MgBe3O4 (P3m1), (11-20)-oriented surface, film thickness 7.2 Å
functional: PBE
VBM depth below vacuum: 5.99 eV

thenardite (Na2SO4) (Fddd), (001) surface, 15.6 Å film
functional: PBE
average nearest-neighbor distance: 1.747 Å
slab thickness between the outermost nuclei: 14.22 Å
minimum nearest-neighbour distance: 1.497 Å

ordered InP0.25As0.75 (R3m), neutral In vacancy defect (Vac(In)) (site 4 of 4), 32-atom cell, μ_i = μ_i(pure element)
functional: r2SCAN
remark: doubtful
formation energy: 3.84 eV

C49 HfGe2
functional: PBEsol
a-axis length: 3.784 Å
unit cell dimension b: 14.73 Å
lattice constant c: 3.760 Å
measured: a = 3.815, b = 15.004, c = 3.78 Å (diffraction, on the paper's own axes)

LaSbO4 (Cmc21)
functional: SevenNet-0 (machine-learned potential)
mean atomic volume: 14.1 Å³/atom

SrSnO2 (P21/m), (010) surface, 6.6 Å film
functional: PBEsol
surface energy: 0.55 J/m²

Mg3NiF8 (P2/m), O-on-F substitution (O(F)) (site 2 of 4), 6.25% O-doped
functional: HSE06
remark: doubtful
theoretical largest gap near E_F: 3.344 eV

AuAlC2N4 (C2/m), (010)-oriented surface, film thickness 6.3 Å
functional: PBE
surface energy: -0.09 J/m²

Cs2S3 (Cmc21), As-on-S substitution (As(S)) (7-fold site), 5.56% As-doped
functional: PBE
cell spin magnetic moment: 1 μB
largest atomic spin magnetic moment: 0.698 μB

HfRuP (P31m), neutral P vacancy defect (Vac(P)) (next to 6 Hf and 3 Ru), 27 atoms/cell
functional: r2SCAN
average outward breathing displacement of the defect's nearest neighbours: -0.079 Å
maximum host-atom displacement: 0.220 Å

beta-Sn (I41/amd), (110) surface, 12.6 Å film
functional: PBE
DOS within ~0.2 eV of E_F: 0.612 states/eV per atom

ReSb4 (P-1), (010)-oriented surface, film thickness 6.5 Å
functional: optB88-vdW
DOS within ~0.2 eV of E_F: 0.541 states/eV per atom